Simulation summary

[PBE] Ir2 Mg1 O4 in Fd3̄m: theoretical energy gap = 1.14 eV
[PBEsol] Ag1 Li1 Mn2 O4 in Pmm2, constrained to the NaLiMn₂O₄ lattice: theoretical energy gap = 0.00 eV
[SCAN] N1 S1 Ta1 in C2/m: theoretical energy gap = 1.28 eV
[HSE06] ordered WS₁.₅Te₀.₅ in P3m1, -3.6% uniaxial deformation along [11̄00], cell otherwise fixed: theoretical energy gap = 1.03 eV
[revPBE] Mo1 S2, nanosheet, in-plane strain: +0.8%, biaxial: theoretical energy gap = 1.69 eV
[PBEsol0] ordered In₀.₅Al₀.₅N in P3m1, constrained to the GaAlN₂ lattice: theoretical energy gap = 3.31 eV; vs experiment: In0.5Al0.5N (alloy, wurtzite, P63mc): optical gap 2.56 eV (film, sputtered on sapphire, degenerate n-type 10^20-10^21 cm-3, Burstein-Moss shifted)
[HSE06@PBE] K1 Nb1 O2 S1 in P4mm, +1.5% isotropic strain within the (001) plane: theoretical energy gap = 3.22 eV
[HSE06@PBE] ordered In₁.₅Ga₀.₅O₃ in R3, -3% isotropic strain within the (0001) plane: theoretical energy gap = 3.11 eV
[PBEsol] Co3 Fe1 Mn1 Pd3 in P4mm, constrained to the MnFeCo₃Ni₃ lattice: theoretical energy gap = 0.00 eV
[revTPSS] VMoO5 in I4mm, on the lattice of HfMoO5: theoretical energy gap = 0.00 eV; vs experiment: unstrained VMoO5 (P4/n): band gap 1.6 eV (photoacoustic spectroscopy)
[HSE06] Al1 Ga2 Li3 S3 Se3 in Cm, constrained to the In₃AlGa₂S₃Se₃ lattice: theoretical energy gap = 2.03 eV
[LDA] Co1 Pd1 Pt1 in P3m1: theoretical energy gap = 0.00 eV
[PBE] ordered HgTe₀.₂₅Se₀.₇₅ in P4̄3m: theoretical energy gap = 0.00 eV
[PBE] 51R-SiC in R3m, +4.5% biaxial strain in the (0001) plane, other dimensions held: theoretical energy gap = 1.77 eV; vs experiment: unstrained SiC (6H, P63mc): band gap 2.86 eV (300 K)
[PBE] Mg1 S1 in P6₃mc: theoretical energy gap = 3.38 eV
[LDA] ordered Mg₀.₅Hg₀.₅I₂ in P4̄m2, -1.5% isotropic strain within the (001) plane: theoretical energy gap = 1.58 eV
[rev-vdW-DF2] Al2 Ge2 O5 in P3̄m1, constrained to the Sc₂Ge₂O₅ lattice: theoretical energy gap = 0.78 eV
[HSE06] Hf1 O8 Ti2 W1 in Cmm2: theoretical energy gap = 0.00 eV
[HSE06@PBE] rock salt LiCl: theoretical energy gap = 7.76 eV; vs experiment: optical gap 8.6 eV (lowest absorption peak)
[WC] marcasite-type RuAs₂ in Pnnm: theoretical energy gap = 0.45 eV; vs experiment: band gap 0.69 eV (powder, temperature-dependent resistivity)
[B3LYP] zinc blende ZnS: theoretical energy gap = 3.42 eV; vs experiment: band gap 3.54 eV (zincblende, 300 K, direct)
[HSE06@PBE] Zn₂SiO₄ phase II, -0.75% isotropic strain within the (001) plane: theoretical energy gap = 4.74 eV; vs experiment: unstrained Zn2SiO4 (willemite, R-3): band gap 5.4 eV
[rev-vdW-DF2] Br2 Hg1 in P4₂/nmc, (001) in-plane biaxial strain of -3%, no out-of-plane cell relaxation: theoretical energy gap = 1.08 eV; vs experiment: unstrained Br2 Hg1 (Cmc21): band gap 3.5 eV (end member of Hg(BrxI1-x)2)
[PBE] Mo3 Sb7 in Im3̄m, pressure: 3 GPa: theoretical energy gap = 0.00 eV